DFT results

rock-salt SrS (space group Fm-3m) / LAK / ΔEf: -2.5 eV/atom; vs expt.: formation enthalpy -108.1 kcal/mol (NaCl type)
L12 Fe3Pt (space group Pm-3m) / r2SCAN0 / atomic volume: 13 A^3/atom; vs expt.: volume 14.49 Å³/atom (diffraction)
BiMn2O5 (space group Pbam) / HSE / isotropic shear modulus: 74.5 GPa / isotropic Young's modulus: 190 GPa / ν_iso: 0.274 / C11: 153 GPa / C12: 104 GPa / C13: 75.7 GPa
antifluorite Na2O / r2SCAN+D4 / cell parameter a: 5.488 Å; vs expt.: a = 5.55 Å (295 K)